Calculated properties

r2SCAN+U shifted to the HSE06 gap predicts that Ba3CeMn2O9 in P-3m1, #164 has a zero-frequency electronic refractive index of 2.40, an ε_inf of 5.74, a refractive index at 589 nm of 2.56, a double refraction at long wavelengths of 0.024, an optical anisotropy Δn (589 nm) of 0.037 and an Abbe number of 9.4. r2SCAN shifted to the HSE06 gap predicts that Ca2MgMoO6 in P2_1/c, #14 has a zero-frequency electronic refractive index of 2.17, an ε_inf of 4.72, a refractive index at 589 nm of 2.27, a double refraction at long wavelengths of 0.024, an optical anisotropy Δn (589 nm) of 0.029 and an Abbe number of 16. r2SCAN shifted to the HSE06 gap predicts that SrIr2As2 in P3221 has a zero-frequency electronic refractive index of 5.86, an ε_inf of 34.3, a refractive index at 589 nm of 4.25, a double refraction at long wavelengths of 0.562, an optical anisotropy Δn (589 nm) of 1.310 and an optical absorption edge at 1 μm⁻¹ (direct transitions only) of 0.51 eV. r2SCAN shifted to the HSE06 gap gives FrCu(SO4)2 in P-1, #2 a zero-frequency electronic refractive index of 2.04, an ε_inf of 4.17, a refractive index at 589 nm of 2.64, a double refraction at long wavelengths of 0.644, an optical anisotropy Δn (589 nm) of 1.540 and an optical absorption edge at 1 μm⁻¹ (direct transitions only) of 2.24 eV. r2SCAN shifted to the HSE06 gap with spin–orbit coupling gives KNaTl2I4 in P2/m a zero-frequency electronic refractive index of 2.10, an ε_inf of 4.40, a refractive index at 589 nm of 2.22, a double refraction at long wavelengths of 0.031, an optical anisotropy Δn (589 nm) of 0.037 and an Abbe number of 12. r2SCAN shifted to the HSE06 gap with spin–orbit coupling predicts that Pb3(SeO3)2Cl2 in C2/c, #15 has a zero-frequency electronic refractive index of 2.12, an ε_inf of 4.48, a refractive index at 589 nm of 2.19, a double refraction at long wavelengths of 0.149, an optical anisotropy Δn (589 nm) of 0.167 and an Abbe number of 20. r2SCAN shifted to the HSE06 gap gives Cs4WF10 in I4 a zero-frequency electronic refractive index of 1.50, an ε_inf of 2.24, a refractive index at 589 nm of 1.51, a double refraction at long wavelengths of 0.014, an optical anisotropy Δn (589 nm) of 0.015 and an Abbe number of 59. r2SCAN shifted to the HSE06 gap gives Ca6FeN5 in P6_3/mcm, #193 a zero-frequency electronic refractive index of 2.40, an ε_inf of 5.74, a refractive index at 589 nm of 2.17, a double refraction at long wavelengths of 0.308, an optical anisotropy Δn (589 nm) of 0.426 and an optical absorption edge at 1 μm⁻¹ (direct transitions only) of 1.63 eV. r2SCAN+rVV10 shifted to the HSE06 gap gives Rb3KCe2Se6 in C2/m, #12 a zero-frequency electronic refractive index of 2.31, an ε_inf of 5.36, a refractive index at 589 nm of 2.86, a double refraction at long wavelengths of 0.254, an optical anisotropy Δn (589 nm) of 0.671 and an optical absorption edge at 1 μm⁻¹ (direct transitions only) of 2.02 eV. r2SCAN+rVV10 shifted to the HSE06 gap gives BaCaMnS3 in Cmcm, #63 a zero-frequency electronic refractive index of 2.22, an ε_inf of 4.92, a refractive index at 589 nm of 2.32, a double refraction at long wavelengths of 0.050, an optical anisotropy Δn (589 nm) of 0.068 and an Abbe number of 15. r2SCAN+rVV10 shifted to the HSE06 gap gives SbP2O6F2 in P-3 a zero-frequency electronic refractive index of 1.73, an ε_inf of 2.98, a refractive index at 589 nm of 1.71, a double refraction at long wavelengths of 0.011, an optical anisotropy Δn (589 nm) of 0.115 and an optical absorption edge at 1 μm⁻¹ (direct transitions only) of 1.47 eV. r2SCAN shifted to the HSE06 gap with spin–orbit coupling gives RbUO3Br in P2_1/m, #11 a zero-frequency electronic refractive index of 1.86, an ε_inf of 3.46, a refractive index at 589 nm of 1.93, a double refraction at long wavelengths of 0.081, an optical anisotropy Δn (589 nm) of 0.147 and an Abbe number of 14. r2SCAN+rVV10 shifted to the HSE06 gap predicts that C16H15FN2O4 in P-1, #2 has a zero-frequency electronic refractive index of 1.69, an ε_inf of 2.84, a refractive index at 589 nm of 1.72, a double refraction at long wavelengths of 0.174, an optical anisotropy Δn (589 nm) of 0.210 and an Abbe number of 24. r2SCAN shifted to the HSE06 gap with spin–orbit coupling gives Ba2BiAlS5 in Cmc21 a zero-frequency electronic refractive index of 2.50, an ε_inf of 6.24, a refractive index at 589 nm of 2.74, a double refraction at long wavelengths of 0.096, an optical anisotropy Δn (589 nm) of 0.144 and an optical absorption edge at 1 μm⁻¹ (direct transitions only) of 2.49 eV. r2SCAN shifted to the HSE06 gap predicts that BaCu2CrS4 in I222 has a zero-frequency electronic refractive index of 2.78, an ε_inf of 7.74, a refractive index at 589 nm of 2.85, a double refraction at long wavelengths of 0.175, an optical anisotropy Δn (589 nm) of 1.139 and an optical absorption edge at 1 μm⁻¹ (direct transitions only) of 1.31 eV. r2SCAN shifted to the HSE06 gap with spin–orbit coupling predicts that Bi4O4Se3 in Amm2 has a zero-frequency electronic refractive index of 3.46, an ε_inf of 12.0, a refractive index at 589 nm of 4.45, a double refraction at long wavelengths of 0.712, an optical anisotropy Δn (589 nm) of 1.655 and an optical absorption edge at 1 μm⁻¹ (direct transitions only) of 1.22 eV. r2SCAN+rVV10 shifted to the HSE06 gap predicts that SrBiSe3 in P2_12_12_1, #19 has a zero-frequency electronic refractive index of 3.47, an ε_inf of 12.0, a refractive index at 589 nm of 4.12, a double refraction at long wavelengths of 0.745, an optical anisotropy Δn (589 nm) of 1.197 and an optical absorption edge at 1 μm⁻¹ (direct transitions only) of 1.15 eV. r2SCAN+U shifted to the HSE06 gap predicts that Sr2MnHfO6 in I4/m, #87 has a zero-frequency electronic refractive index of 2.17, an ε_inf of 4.71, a refractive index at 589 nm of 2.25, a double refraction at long wavelengths of 0.002, an optical anisotropy Δn (589 nm) of 0.001 and an Abbe number of 19. r2SCAN+rVV10 shifted to the HSE06 gap predicts that C10H8CdCl4N2 in P21/c has a zero-frequency electronic refractive index of 1.80, an ε_inf of 3.26, a refractive index at 589 nm of 1.84, a double refraction at long wavelengths of 0.315, an optical anisotropy Δn (589 nm) of 0.348 and an Abbe number of 28. r2SCAN+U shifted to the HSE06 gap predicts that Fe2Mo3O8 in Cmc2_1, #36 has a zero-frequency electronic refractive index of 2.67, an ε_inf of 7.12, a refractive index at 589 nm of 3.02, a double refraction at long wavelengths of 0.482, an optical anisotropy Δn (589 nm) of 0.641 and an optical absorption edge at 1 μm⁻¹ (direct transitions only) of 1.99 eV. When Fe2Mo3O8 (hexagonal polar, P63mc) is measured, the electronic permittivity is 7.6 (single crystal, in the basal plane, 5 K, infrared reflectivity). r2SCAN+rVV10 shifted to the HSE06 gap predicts that Bi3AsTe3S3 in R3m, #160 has a zero-frequency electronic refractive index of 4.61, an ε_inf of 21.2, a refractive index at 589 nm of 6.30, a double refraction at long wavelengths of 0.371, an optical anisotropy Δn (589 nm) of 1.564 and an optical absorption edge at 1 μm⁻¹ (direct transitions only) of 0.46 eV. r2SCAN shifted to the HSE06 gap gives lithium monophosphide (LiP) in P2_1/c, #14 a zero-frequency electronic refractive index of 3.00, an ε_inf of 9.02, a refractive index at 589 nm of 3.61, a double refraction at long wavelengths of 0.163, an optical anisotropy Δn (589 nm) of 0.466 and an optical absorption edge at 1 μm⁻¹ (direct transitions only) of 1.89 eV. r2SCAN+rVV10 shifted to the HSE06 gap predicts that Tb3YS6 in R-3, #148 has a zero-frequency electronic refractive index of 2.34, an ε_inf of 5.45, a refractive index at 589 nm of 2.45, a double refraction at long wavelengths of 0.033, an optical anisotropy Δn (589 nm) of 0.035 and an Abbe number of 15. r2SCAN+rVV10 shifted to the HSE06 gap gives K2LiAsS4 in Fddd, #70 a zero-frequency electronic refractive index of 1.97, an ε_inf of 3.88, a refractive index at 589 nm of 2.04, a double refraction at long wavelengths of 0.040, an optical anisotropy Δn (589 nm) of 0.050 and an Abbe number of 18. r2SCAN shifted to the HSE06 gap predicts that CaAl2F8 in C2/c, #15 has a zero-frequency electronic refractive index of 1.38, an ε_inf of 1.91, a refractive index at 589 nm of 1.39, a double refraction at long wavelengths of 0.027, an optical anisotropy Δn (589 nm) of 0.027 and an Abbe number of 130. r2SCAN shifted to the HSE06 gap gives EuTmCuS3 in Cmcm a zero-frequency electronic refractive index of 2.61, an ε_inf of 6.82, a refractive index at 589 nm of 2.49, a double refraction at long wavelengths of 0.178, an optical anisotropy Δn (589 nm) of 0.058 and an optical absorption edge at 1 μm⁻¹ (direct transitions only) of 1.56 eV. r2SCAN shifted to the HSE06 gap predicts that RbCeNbO5 in C2/c, #15 has a zero-frequency electronic refractive index of 1.87, an ε_inf of 3.51, a refractive index at 589 nm of 1.92, a double refraction at long wavelengths of 0.156, an optical anisotropy Δn (589 nm) of 0.174 and an Abbe number of 28. r2SCAN shifted to the HSE06 gap predicts that NaCuCdS2 in P3m1, #156 has a zero-frequency electronic refractive index of 2.36, an ε_inf of 5.57, a refractive index at 589 nm of 2.40, a double refraction at long wavelengths of 0.148, an optical anisotropy Δn (589 nm) of 0.035 and an optical absorption edge at 1 μm⁻¹ (direct transitions only) of 1.25 eV. r2SCAN+U shifted to the HSE06 gap gives SnVF4 in Cmmm, #65 a zero-frequency electronic refractive index of 1.77, an ε_inf of 3.15, a refractive index at 589 nm of 1.86, a double refraction at long wavelengths of 0.104, an optical anisotropy Δn (589 nm) of 0.174 and an optical absorption edge at 1 μm⁻¹ (direct transitions only) of 2.43 eV. r2SCAN+rVV10 shifted to the HSE06 gap gives K2LiPuBr6 in P2_1/c, #14 a zero-frequency electronic refractive index of 1.72, an ε_inf of 2.96, a refractive index at 589 nm of 1.74, a double refraction at long wavelengths of 0.009, an optical anisotropy Δn (589 nm) of 0.010 and an Abbe number of 42. r2SCAN shifted to the HSE06 gap predicts that Na8As2S in C2/m, #12 has a zero-frequency electronic refractive index of 2.51, an ε_inf of 6.31, a refractive index at 589 nm of 2.78, a double refraction at long wavelengths of 0.080, an optical anisotropy Δn (589 nm) of 0.273 and an optical absorption edge at 1 μm⁻¹ (direct transitions only) of 1.14 eV. r2SCAN shifted to the HSE06 gap gives potassium lanthanum hexacyanoferrate(II) (KLaFe(CN)6) in P-31c, #163 a zero-frequency electronic refractive index of 1.73, an ε_inf of 3.01, a refractive index at 589 nm of 1.77, a double refraction at long wavelengths of 0.013, an optical anisotropy Δn (589 nm) of 0.013 and an Abbe number of 31.